the pyrite-type RhTe2 (210) surface was studied in r²SCAN+rVV10, where its E_surf equals 0.8 J/m².
In2 O2 Ti5 (space group Imma) was studied in r2SCAN meta-GGA, where its volume per atom equals 16 A^3/atom.
The neutral V_Bi defect in Bi1 In1 O2 (space group R-3m) was studied in r²SCAN+rVV10, where its total magnetic moment difference (cell with one vacancy minus perfect cell) equals 0.00 μ_B.
Within the study of doping limits (r²SCAN, against HSE06's band edges), calcite-type GaBO3 is found to have a p-type doping limit relative to the valence band maximum of 1.11 eV and an E_CBM − E_pin for n-type doping of 0.47 eV.
Within r²SCAN+rVV10, Li2 S4 Si1 Zn1 (space group I-42m) is found to have a ρ_calc of 2.60 g/cm³, an energy relative to competing phases of 22 meV/atom and a cohesive energy of 3.90 eV per atom.
Nb2 O6 Sr1 Ta2 (space group P4/mmm) was studied in r2SCAN meta-GGA, where its crystal elongation from the Wulff construction equals 1, its flatness of the Wulff polyhedron equals 1.17, its fractional area of the dominant set of symmetry-equivalent faces on the Wulff polyhedron equals 36 %, its Wulff-shape surface energy Σγ_hkl A_hkl/ΣA_hkl equals 1.54 J/m², its formation energy at a particle size of 5 nm equals -2.495 eV per atom and its Wadell sphericity of the Wulff polyhedron equals 0.89.
Within r2SCAN meta-GGA, BaCu2As2 (space group I4/mmm) is found to have a shear modulus G of 30 GPa and an E of 77 GPa.
Within r2SCAN meta-GGA, the Al1 Cu1 Pu1 (121) surface (space group Imma) is found to have an energy of oxygen adsorption with the regularized-restored SCAN (r²SCAN) functional of -2.63 eV.
Within r²SCAN+U, Ga1 Ni1 O3 (space group P-1) is found to have a ρ_calc of 6.21 g/cm³ and an energy relative to competing phases of 113 meV/atom.
Within r2SCAN meta-GGA, Ag3 Cd1 Sr4 (space group Pmm2) is found to have a computed electronic band gap of 0.0 eV.
In1 Y3 (space group Pm-3m) was studied in r2SCAN meta-GGA, where its maximum on-site magnetic moment equals 0.41 μ_B, its magnetization equals 0.18 T, its abs((N_↑ − N_↓)/(N_↑ + N_↓)) at EF equals 56 % and its magnetic energy difference ΔE = E_other − EFM (lowest-energy other order) equals 12 meV per magnetic atom.
In1 Sc1 Se2 (space group R-3m) was studied in r²SCAN+rVV10, where its lowest energy change on exchanging the positions of two dissimilar atoms equals 2.33 eV.
Cd8 Hg7 Os1 Se8 Te8 (space group P1) was studied in r²SCAN+rVV10, where its incompressibility equals 46 GPa.
Ru2Ir (space group I4/mmm) was studied in r2SCAN meta-GGA, where its volume per atom equals 14 A^3/atom.
Interstitial B in Gd2Si2O7 (space group P21/c) was studied in r2SCAN meta-GGA (remark: may include the filling of a band, with the framework broken), where its binding energy for single-B insertion equals -3.24 eV.
Within r2SCAN meta-GGA, MoCrB2 (space group I41md) is found to have a volume per atom of 9 A^3/atom.
1T-NbS2 (space group P-3m1) was studied in r²SCAN+rVV10, where its magnetization M equals 0.0 Bohr magnetons per atom.
Ca1 Mg15 S8 Te8 (space group C2) was studied in HSEsol, where its E_f equals -1.3 eV per atom.
Within the study of adsorption in HSE06 (starting from r²SCAN's structures), the As4 Ca1 Th3 (100) surface (space group Pm-3m) is found to have a hybrid-DFT (HSE06) adsorption energy for *H of 0.25 eV, a hybrid-DFT (HSE06) adsorption energy for *N of -0.16 eV and a HSE06 adsorption energy of H relative to that of N of 0.413 eV.
The Se_i defect in Ga2 La5 Rh1 (space group Pbam) was studied in r2SCAN meta-GGA, where its excess volume of the cell with one added Se atom over the pristine cell equals 25.3 Å3 and its Δμ_tot of the cell upon incorporation of a single Se atom equals 1.39 μ_B.
Within r2SCAN meta-GGA, the Ge1 O1 Zr3 (132) surface (space group Cmcm) is found to have a WF of 3.5 eV.
Within HSE06 hybrid DFT, O8 Sn1 Ti3 (space group Immm) is found to have a computed electronic band gap of 3.4 eV.
Bi8CrSb3S16Br4 (space group C2/m) was studied in r²SCAN+rVV10, where its magnetization M equals 0.0 Bohr magnetons per atom.
Within r2SCAN meta-GGA, the Mg1 Se4 Zn3 (001) surface (space group I-42m) is found to have an E_surf of 0.6 J/m².
Within r²SCAN+rVV10, Br3 Ca1 Tl1 (space group Cmcm) is found to have a volume per atom of 32 A^3/atom.
the La3 O6 Y1 (111) surface (space group Ia-3) was studied in the study of adsorption in HSE06 (starting from r²SCAN's structures), where its OH adsorption energy (HSE06) equals 1.00 eV.
the Mg3 Ni2 Ti1 (111) surface (space group Fd-3m) (treated as non-magnetic) was studied in r2SCAN meta-GGA, where its WF equals 3.4 eV.
FeSi-type RuSi was studied in the RPA on formation and cohesion (on r²SCAN's orbitals), where its RPA formation energy equals -0.61 eV per atom and its cohesive energy E_coh from ACFDT-RPA equals 6.13 eV per atom. Experimentally, RuSi (phase not stated) has a formation enthalpy of -67 kJ/mol (298 K).
Within r2SCAN meta-GGA, Au5 Cu7 (space group C2/m) is found to have a volume per atom of 14 A^3/atom.
Ge5 Y2 (space group Pmmn) (pH: 7) was studied in a Pourbaix diagram (r²SCAN, with tabulated energies of ions and oxides), where its aqueous decomposition free energy ΔG_pbx at 1.23 V and pH 7 equals 6.19 eV per atom, its fraction of non-O, non-H atoms dissolved or released as gas at pH 7 and 1.23 V equals 43 % and its Pilling–Bedworth ratio for the O-containing solids formed at pH 7 and 1.23 V equals 0.8.
Ga2GeO5 (space group P-1) was studied in DD-RSH-CAM with spin-orbit coupling, where its computed electronic band gap equals 6.2 eV.
Within r2SCAN meta-GGA, Nb13 Pt3 (space group Amm2) is found to have a magnetization M of 0.0 Bohr magnetons per atom.